Formula & Symmetry & System & experiment & Theory & Result \\
\hline
ZnGePAs & R3m, #160 & - & - & DFT (r2SCAN) & unit cell dimension a 3.927 Å; c-axis lattice parameter 19.22 Å; D$_{calc}$ 4.734 g cm⁻³; average nearest-neighbour interatomic distance 2.342 Å \\
Sr$_2$SSe & P4/mmm, #123 & -1.5% (110) biaxial strain & - & DFT (r2SCAN) & unit cell dimension a 4.338 Å; c-axis lattice parameter 6.074 Å; D$_{calc}$ 4.160 g cm⁻³; average nearest-neighbour interatomic distance 3.037 Å; min. S–1NN distance 3.037 Å; first-shell S bond distance (max.) 3.097 Å \\
zinc-blende AlP & - & - & a = 5.451 Å (cubic), density = 2.4 g/cm³ (cubic, 300 K) & DFT (r2SCAN) & unit cell dimension a 5.472 Å; D$_{calc}$ 2.349 g cm⁻³; average nearest-neighbour interatomic distance 2.370 Å; min. P–1NN distance 2.370 Å; first-shell P bond distance (max.) 2.370 Å \\
In$_2$GaAl$_2$N$_5$ & R3m, #160 & uniaxial strain ∥ [1$\bar{1}$00]: +2% & - & DFT (r2SCAN) & unit cell dimension a 3.319 Å; c-axis lattice parameter 40.56 Å; D$_{calc}$ 5.525 g cm⁻³; average nearest-neighbour interatomic distance 1.950 Å; min. Ga–1NN distance 1.952 Å; first-shell Ga bond distance (max.) 2.016 Å \\
Ge$_5$Si$_3$ & Cm, #8 & -2% (010) biaxial strain & - & hybrid DFT (HSE06) & unit cell dimension a 12.83 Å; cell length b 3.987 Å; c-axis lattice parameter 6.701 Å; D$_{calc}$ 4.401 g cm⁻³; average nearest-neighbour interatomic distance 2.374 Å; min. Si–1NN distance 2.361 Å \\
Mg4ZnO5 & Immm & - & - & DFT (r2SCAN) & unit cell dimension a 2.980 Å; cell length b 4.210 Å; c-axis lattice parameter 14.89 Å; D$_{calc}$ 4.311 g cm⁻³; average nearest-neighbour interatomic distance 2.096 Å; min. Mg–1NN distance 2.085 Å \\
MoPt$_2$ & Immm, #71 & uniaxial strain ∥ [100]: -1% & MoPt2 (Immm): a = 2.765, b = 3.938, c = 8.296 Å (diffraction, on the paper's own axes) & DFT (r2SCAN) & unit cell dimension a 2.732 Å; cell length b 3.975 Å; c-axis lattice parameter 8.308 Å; D$_{calc}$ 17.89 g cm⁻³; average nearest-neighbour interatomic distance 2.721 Å; min. Mo–1NN distance 2.732 Å \\
CaZnOS & P6$_3$mc, #186 & uniaxial strain ∥ [11$\bar{2}$0]: +0.75% & unstrained CaZnOS (hexagonal, P63mc): a = 3.757 Å, density = 3.66 g/cm³ (calculated from lattice parameters) & DFT (r2SCAN) & unit cell dimension a 3.751 Å; c-axis lattice parameter 11.31 Å; D$_{calc}$ 3.683 g cm⁻³; average nearest-neighbour interatomic distance 2.106 Å; min. O–1NN distance 1.898 Å; first-shell O bond distance (max.) 1.898 Å \\